Simulation summary

When scandium at the tantalum position (next to 4 Nb and 4 Ta) in ordered Ta0.6Nb0.4 in I4/mmm (1 in 15) is calculated with r²SCAN, the DOS near EF (about ±0.4 eV) is 1.319 states/eV per atom. We ran rVV10 on gallium at the zinc position in F2 N2 Zn1 in C2/m (1 in 7) (remark: doubtful: the cell isn't fully relaxed) and found that its substitution energy E_sub is 1.2 eV. We ran r²SCAN on Ga6AlCN6 in C2 (middle pair) and found that its unit-cell edge length a is 4.474 Å, its b-axis length is 32.01 Å, its unit-cell edge length c is 4.468 Å and its d_min(C–C) is 4.678 Å. When the (010) face of Bi1 Cl1 Mn1 S2 in Pnma (3.8 Å film) is calculated with LDA (remark: not the ground state), the largest single-site spin moment (m_max) is 4.478 Bohr magnetons. We ran HSE06 on beryllium at the silicon position in β-Lu2Si2O7 (1 in 6) and found that its calculated largest eigenvalue gap in the neighborhood of the Fermi level is 3.871 eV, its calculated HOMO-LUMO energy gap ΔEHL is 2.114 eV, its total magnetization of the cell is 2 Bohr magnetons and its largest single-site spin moment (m_max) is 0.692 Bohr magnetons. In the lab, undoped Lu2Si2O7 (C2/m) shows an optical gap of 7.15 eV (10 K, exciton peak in synchrotron VUV luminescence excitation). When a neutral sulfur vacancy in Ba1 O8 S2 Zn1 in P-3 (36-atom cell, from the pure elements) is calculated with r2SCAN+D3(BJ)-ATM, the E_form is 13.9 eV. When the (110) face of Au5 In1 in P2/m (11.4 Å film) is calculated with WC (remark: doubtful: the cells may differ in a second way, such as a distortion that only some of them made, so their differences needn't come from the stated change), the work function is 4.6 eV. We ran MACE-MPA-0 (machine-learned potential) on tungsten at the zirconium position (next to 4 Au, 4 In and 4 Zr) in Au2 In1 Zr3 in P4/mmm (1 in 12) and found that its substitution energy E_sub is 2.3 eV.